{"compound": "LaNiSi", "space_group": "I4_1md", "method": "OFR2", "enthalpy of formation [eV/atom]": -0.75}
{"compound": "VPdS2", "space_group": "P-6m2", "method": "r²SCAN", "enthalpy of formation [eV/atom]": -0.85}
{"compound": "Cs2CdSnCl6", "space_group": "Fm-3m", "method": "PET-OMat-S (machine-learned potential)", "enthalpy of formation [eV/atom]": -1.64}
{"compound": "Sr6ZrO8", "space_group": "Fm-3m", "method": "revTPSS", "remark": "doubtful: it includes the strain energy of another functional's geometry", "enthalpy of formation [eV/atom]": -2.95}
{"compound": "HfCo2Ag", "space_group": "P4/mmm", "method": "BLYP", "enthalpy of formation [eV/atom]": -0.03}
{"compound": "ZnSe", "method": "r²SCAN+D3(BJ)", "remark": "doubtful: it includes the strain energy of another functional's geometry", "enthalpy of formation [eV/atom]": -0.83, "expt.": "formation enthalpy -160 kJ/mol (298 K, thermochemical tables)"}
{"compound": "ScV5", "space_group": "Cmmm", "method": "HSE06", "enthalpy of formation [eV/atom]": 0.19}
{"compound": "YSF", "space_group": "P6_3mc", "method": "PBEsol", "enthalpy of formation [eV/atom]": -2.96}
{"compound": "RbKAgNbO4", "space_group": "I-4", "method": "r²SCAN", "enthalpy of formation [eV/atom]": -1.99}
{"compound": "BaAs2N", "space_group": "C2/m", "method": "r²SCAN", "enthalpy of formation [eV/atom]": -0.33}
{"compound": "Cu2ZnSiS4", "space_group": "Pc", "method": "vdW-DF-cx", "enthalpy of formation [eV/atom]": -0.64}
{"compound": "TaNbTi2C2", "space_group": "P3m1", "method": "PBEsol", "enthalpy of formation [eV/atom]": -0.62}
{"compound": "Al6SbAs5", "space_group": "Cm", "method": "PBEsol", "enthalpy of formation [eV/atom]": -0.13}
{"compound": "PdIrGe", "space_group": "P4/nmm", "method": "SCAN", "remark": "doubtful: it includes the strain energy of another functional's geometry", "enthalpy of formation [eV/atom]": -0.28}
{"compound": "GaAl5N4P2", "space_group": "P3m1", "method": "r²SCAN", "enthalpy of formation [eV/atom]": -0.98}
{"compound": "CuCdInS3", "space_group": "Cm", "method": "HSE06", "enthalpy of formation [eV/atom]": -0.67}
{"compound": "MgZn3S2Se2", "space_group": "Fmm2", "method": "r²SCAN", "enthalpy of formation [eV/atom]": -1.06}
{"compound": "TaTiN", "space_group": "P-3m1", "method": "OFR2", "enthalpy of formation [eV/atom]": -1.24}
{"compound": "Ta3NbVN5", "space_group": "P3m1", "method": "PBEsol", "enthalpy of formation [eV/atom]": -1.31}
{"compound": "HfOsIrAl", "space_group": "F-43m", "method": "RPA@r²SCAN", "enthalpy of formation [eV/atom]": -0.85}
{"compound": "LuPd", "space_group": "Cmcm", "method": "r²SCAN", "enthalpy of formation [eV/atom]": -0.96}
{"compound": "SrCd5", "space_group": "P6/mmm", "method": "SOGGA11", "remark": "doubtful: it relaxed to a cell whose proportions differ from the given one's by over 8%", "enthalpy of formation [eV/atom]": -0.19}
{"compound": "Ti2Se", "space_group": "P6_3/mmc", "method": "r²SCAN+SOC", "enthalpy of formation [eV/atom]": -0.82}
{"compound": "Ba2MgCd3Ge4", "space_group": "C222", "method": "vdW-DF3-opt1", "enthalpy of formation [eV/atom]": -0.45}
{"compound": "KZn4P3", "space_group": "R-3m", "method": "HSE06", "enthalpy of formation [eV/atom]": -0.39}
{"compound": "CoNiCu4", "space_group": "P4/mmm", "method": "BLYP", "remark": "doubtful: it includes the strain energy of another functional's geometry", "enthalpy of formation [eV/atom]": 0.12}
{"compound": "Ca2LaNi", "space_group": "P4mm", "method": "vdW-DF-cx", "enthalpy of formation [eV/atom]": -0.01}
{"compound": "Hg3ZnS4", "space_group": "P-43m", "method": "MS1", "enthalpy of formation [eV/atom]": -0.28}
{"compound": "HfZrMoRh", "space_group": "P4mm", "method": "r²SCAN", "enthalpy of formation [eV/atom]": -0.50}
{"compound": "La3Y2LuSb3Bi3", "space_group": "Cm", "method": "r²SCAN", "enthalpy of formation [eV/atom]": -1.31}
{"compound": "Y2Sc2GaN5", "space_group": "Immm", "method": "LDA", "remark": "doubtful: it includes the strain energy of another functional's geometry", "enthalpy of formation [eV/atom]": -1.69}
{"compound": "La2Cu", "space_group": "I4/mcm", "method": "PET-OMat-S (machine-learned potential)", "enthalpy of formation [eV/atom]": -0.09}